Calculated properties

| crystal | symmetry | system | expt. | functional | remark | result |
|---|---|---|---|---|---|---|
| tetragonal As2NiSrV | #119 | neutral v_Ni, 25-atom cell, μ_i = μ_i(pure element) | - | r²SCAN | - | defect formation enthalpy ΔH_f 1.1 eV |
| orthorhombic Ag4Cu | #63 | - | - | LDA | doubtful: it includes the strain energy of another functional's geometry | E_form 0.1 eV per atom |
| Y4Ag | I4/mmm | (101) surface, 3.5 Å film | - | WC | doubtful: it includes the strain energy of another functional's geometry | surface formation energy 1.2 J/m² |
| monoclinic Mg6Se5Te | #12 | - | - | PBEsol | - | volume per atom 21 Å³/atom |
| Ni2AuIn | P4/mmm | neutral Ni vacancy, 32-atom cell | - | rMS-RPBEl | doubtful: the average over energy may be far from the value at the Fermi level itself, and can even change the other way | density of electronic states g(E) within roughly 0.4 eV on either side of the Fermi level 0.609 states/eV per atom |
| Y2Pd3RhGe4 | P-4m2 | neutral Pd vacancy (4-fold site), 40-atom cell, from the pure elements | - | HSE06 | doubtful: it includes the strain energy of another functional's geometry | defect formation enthalpy ΔH_f 2.2 eV |
| CsLiBr2 | Immm | - | - | PBEsol+D3 | - | E_form -2.0 eV per atom |
| rhombohedral ErKTe2 (11-20) surface | #166 | 4.4 Å thick | - | LDA+U+SOC | - | maximum atom-resolved spin moment 2.804 μ_B; largest orbital moment magnitude on any atom 4.719 μ_B |
| Ta2Ti3C5 | R-3m | neutral C vacancy (next to 6 Ti), 40-atom cell, from the pure elements | - | PET-MAD-S 1.6 (machine-learned potential) | - | defect formation enthalpy ΔH_f 1.1 eV |
| Ir5Mn | - | (010) surface slab, thickness ≈ 11 Å, Rh substituted for the outermost Ir | - | BEEF-vdW | - | density of electronic states g(E) within roughly 0.2 eV on either side of the Fermi level 1.114 states/eV per atom; spin polarization P close to the Fermi level 22.88 %; maximum atom-resolved spin moment 2.529 μ_B |
| Zr4AuGa | P4/mcc | (101) surface, 6.3 Å film | - | r²SCAN+SOC | - | density of electronic states g(E) within roughly 0.2 eV on either side of the Fermi level 1.155 states/eV per atom |
| Mg2La3In4 | C2/m | neutral La vacancy (site 2 of 2), 36-atom cell, from the pure elements | - | WC | doubtful: it includes the strain energy of another functional's geometry | defect formation enthalpy ΔH_f 2.6 eV |
| BaPtTe | Cmcm | - | - | r²SCAN | - | theoretical electronic band gap 0.0 eV |
| Hf2Ta2CN3 | P-3m1 | - | - | PET-OMat-S (machine-learned potential) | - | Hill-averaged shear modulus G_H 142.6 GPa; modulus of elasticity (Hill average) 365.9 GPa; elastic modulus C11 508.7 GPa; elastic modulus C12 168.7 GPa; elastic modulus C13 168.0 GPa; elastic modulus C33 501.3 GPa |
| Cu3Au-type MnNi3 | - | - | - | PBEsol | - | density of electronic states g(E) within roughly 0.4 eV on either side of the Fermi level 1.147 states/eV per atom; spin polarization P close to the Fermi level 18.48 %; Hill-averaged shear modulus G_H 104.0 GPa; modulus of elasticity (Hill average) 266.2 GPa; elastic modulus C11 284.6 GPa; elastic modulus C12 160.5 GPa |
| tetragonal PdRh6Ru | #123 | neutral V_Rh (next to 2 Pd, 8 Rh and 2 Ru), supercell of 32 atoms | - | HSE06 | - | density of electronic states g(E) within roughly 0.4 eV on either side of the Fermi level 0.895 states/eV per atom |
| A15 AuV3 | #223 | Al_Au, 1 out of 8 | - | HSE06 | - | ΔE_sub -1.5 eV |
| orthorhombic FeNb8 (010) surface | #69 | 19.4 Å thick | - | PBEsol | - | surface formation energy 2.5 J/m² |
| Ba3Ti2PbO9 | Amm2 | - | - | PBEsol | - | theoretical largest eigenvalue gap in the neighborhood of the Fermi level 0.829 eV; theoretical energy of the lowest unoccupied state relative to the highest occupied state 0.829 eV |
| tetragonal N3V4 (100) surface | #139 | 10.1 Å thick | - | HSE06 | doubtful: it includes the strain energy of another functional's geometry | surface formation energy 1.4 J/m² |
| tetragonal Co2Fe3Ni3 (110) surface | #99 | 6.9 Å thick | - | PBEsol | - | ⟨d_NN⟩ 2.396 Å; film thickness (nucleus to nucleus) 5.281 Å; shortest interatomic distance 2.347 Å |
| Pr2Pt2In | P4/mbm | (100) surface, 3.9 Å film | - | PBEsol | - | density of electronic states g(E) within roughly 0.2 eV on either side of the Fermi level 3.059 states/eV per atom; spin polarization P close to the Fermi level 83.90 %; maximum atom-resolved spin moment 2.215 μ_B |
| orthorhombic CoFe2Mn2 (010) surface | #69 | 3.9 Å thick | - | r²SCAN | - | net magnetization 3.1 μB/atom |
| trigonal Cl6IrMgRb | #149 | neutral Kr_i, 27-atom cell, μ_i = μ_i(pure element) | - | LDA | doubtful: it includes the strain energy of another functional's geometry | defect formation enthalpy ΔH_f 0.1 eV |
| orthorhombic Pu | #70 | - | Pu (P21/m): volume = 20.04 Å³/atom (diffraction) | r²SCAN | - | volume per atom 17 Å³/atom |
| pyrochlore Ca2Nb2O7 | - | Sn_Nb, 1 out of 8 | - | r²SCAN+D3(BJ)-ATM | - | net spin magnetisation per cell 1 μ_B; maximum atom-resolved spin moment 0.248 μ_B |
| monoclinic Ba2O6ReSr (010) surface | #12 | 11.9 Å thick | - | r²SCAN+D3(BJ) | doubtful: it includes the strain energy of another functional's geometry | surface formation energy 1.1 J/m² |
| IrO2 | Pa-3 | Cl substituting for O, 1 in 16 | - | HSE06 | - | density of electronic states g(E) within roughly 0.4 eV on either side of the Fermi level 0.513 states/eV per atom |
| cubic As3BiLi4Mg4 | #215 | - | - | PBEsol | - | longitudinal wave speed c_L in a polycrystal 4.869 km/s; transverse wave speed c_T in a polycrystalline solid 2.964 km/s; elastic Debye temperature θ_D 354.1 K |
| orthorhombic F6PbZr (110) surface | #67 | 9.3 Å thick | - | PBEsol | - | ionisation energy 8.5 eV |
| CsLiTlBi | R3m | - | - | optB88-vdW | doubtful: it includes the strain energy of another functional's geometry | E_form -0.4 eV per atom |
| Ag5La4Sr | - | (110) surface slab, thickness ≈ 8 Å, Cd substituted for the outermost Ag | - | r²SCAN | - | density of electronic states g(E) within roughly 0.2 eV on either side of the Fermi level 1.183 states/eV per atom |